First-principles data

| Crystal | Space group | Case | Functional | Remark | Result | measured |
|---|---|---|---|---|---|---|
| tetragonal CuN2P | I-42d, No. 122 | +0.75% [110] uniaxial strain | GGA-PBEsol | without LO-TO splitting | top zone-centre optical mode 979 cm-1 | - |
| cubic AsB | F-43m, No. 216 | +3% [001] uniaxial strain | HSE | - | calculated bandgap energy 1.6 eV | unstrained AsB (zincblende, F-43m): band gap 1.83 eV (single crystal, UV-Vis transmission) |